## Rh-Pt compound RhPt in P4/mmm, no. 123, periodic 1/1 multilayer
DFT-PBE results
density: 16.70 g/cm³
mean distance to the nearest neighbour: 2.756 Å
lattice constant a: 2.759 Å
lattice constant c: 3.893 Å
mean distance from Pt to its 12 nearest neighbours: 2.757 Å
mean distance from Rh to its 12 nearest neighbours: 2.757 Å

## ZrWSn2Se4S4 in C2/m, 1 + 1 superlattice
DFT (r2SCAN) results
density: 5.222 g/cm³
mean distance to the nearest neighbour: 2.539 Å
lattice constant a: 12.91 Å
lattice constant b: 7.763 Å
lattice constant c: 7.237 Å
β of the conventional cell: 123.0 °

## cubic perovskite lanthanum gallate
DFT-PBEsol results
density: 7.364 g/cm³
mean distance to the nearest neighbour: 2.094 Å
lattice constant a: 3.868 Å
mean distance from Ga to its 6 nearest neighbours: 1.934 Å
experimental value: LaGaO3 (perovskite, Pnma): density 7.208 g/cm³ (from unit-cell volume)

## HfTiGe2Si2 in F222, 1 + 1 superlattice
DFT-PBE results
density: 7.330 g/cm³
mean distance to the nearest neighbour: 2.649 Å
lattice constant a: 5.043 Å
lattice constant b: 8.626 Å
lattice constant c: 8.912 Å
mean distance from Ti to its 10 nearest neighbours: 2.803 Å

## ordered WS0.5Se1.5 in P-3m1, no. 164
rVV10 results
density: 8.532 g/cm³
mean distance to the nearest neighbour: 2.531 Å
lattice constant a: 3.316 Å
lattice constant c: 26.03 Å
mean distance from W to its 6 nearest neighbours: 2.541 Å

## ordered Hg0.5Zn0.5Te0.25S0.25Se0.5 in R3m, no. 160, periodic 1/1 multilayer
DFT-PBEsol results
density: 6.778 g/cm³
mean distance to the nearest neighbour: 2.493 Å
lattice constant a: 4.173 Å
lattice constant c: 41.40 Å
mean distance from S to its 4 nearest neighbours: 2.496 Å
mean distance from Te to its 4 nearest neighbours: 2.720 Å

## zinc metasilicate in C2/m, no. 12
DFT-PBE results
density: 4.785 g/cm³
mean distance to the nearest neighbour: 1.775 Å
lattice constant a: 12.30 Å
lattice constant b: 2.853 Å
lattice constant c: 5.816 Å
β of the conventional cell: 105.7 °
experimental value: ZnSiO3 (amorphous): density 3.86 g/cm³ (glass)

## tetragonal WSi2 in I4/mmm
DFT-PBEsol results
density: 9.905 g/cm³
mean distance to the nearest neighbour: 2.600 Å
lattice constant a: 3.206 Å
lattice constant c: 7.829 Å
mean distance from W to its 10 nearest neighbours: 2.613 Å
experimental value: density 9870 kg/m³ (C11b), a = 3.2, c = 7.81 Å (C11b)

## TaAlAg2 in Pccm, 2 + 2 superlattice
DFT-PBEsol results
density: 10.54 g/cm³
mean distance to the nearest neighbour: 2.665 Å
lattice constant a: 6.155 Å
lattice constant b: 9.306 Å
lattice constant c: 4.659 Å
mean distance from Al to its 10 nearest neighbours: 2.844 Å

## Pd2Fe2CoPtNi2 in Pmmm, 2 + 2 superlattice
DFT-PBE results
density: 11.10 g/cm³
mean distance to the nearest neighbour: 2.596 Å
lattice constant a: 3.648 Å
lattice constant b: 3.741 Å
lattice constant c: 15.26 Å
mean distance from Pt to its 12 nearest neighbours: 2.675 Å

## Cu2GeLi4Sb in P-4m2, no. 115, periodic 2/2 multilayer
DFT-PBE results
density: 4.969 g/cm³
mean distance to the nearest neighbour: 2.634 Å
lattice constant a: 4.310 Å
lattice constant c: 12.57 Å
mean distance from Ge to its 8 nearest neighbours: 2.598 Å
mean distance from Sb to its 8 nearest neighbours: 2.739 Å

## Ti-Ag-Li-Cu compound Ti4Ag2LiCu in P4mm, no. 99, periodic 2/2 multilayer
DFT-PBE results
density: 5.925 g/cm³
mean distance to the nearest neighbour: 2.759 Å
lattice constant a: 2.898 Å
lattice constant c: 31.89 Å
mean distance from Cu to its 14 nearest neighbours: 2.933 Å
mean distance from Li to its 14 nearest neighbours: 3.104 Å

## rock salt hafnium nitride in Fm-3m, no. 225
DFT (LDA) results
density: 14.37 g/cm³
mean distance to the nearest neighbour: 2.232 Å
lattice constant a: 4.464 Å
mean distance from Hf to its 6 nearest neighbours: 2.232 Å
experimental value: density 13.9 g/cm³ (cubic), a = 4.525 Å

## NaAgSe in P4/nmm, 1 + 1 superlattice
DFT (r2SCAN) results
density: 4.981 g/cm³
mean distance to the nearest neighbour: 2.819 Å
lattice constant a: 4.630 Å
lattice constant c: 6.526 Å
mean distance from Na to its 4 nearest neighbours: 2.873 Å
mean distance from Ag to its 4 nearest neighbours: 2.793 Å

## GePdPtSi in Pm, no. 6, periodic 1/1 multilayer
DFT (r2SCAN) results
density: 10.67 g/cm³
mean distance to the nearest neighbour: 2.447 Å
lattice constant a: 5.669 Å
lattice constant b: 3.612 Å
lattice constant c: 6.115 Å
β of the conventional cell: 90.14 °

## Ta4NbVN6 in P-6, 1 + 1 superlattice
DFT-PBEsol results
density: 12.11 g/cm³
mean distance to the nearest neighbour: 2.058 Å
lattice constant a: 5.137 Å
lattice constant c: 5.707 Å
mean distance from Nb to its 6 nearest neighbours: 2.142 Å
mean distance from V to its 6 nearest neighbours: 2.105 Å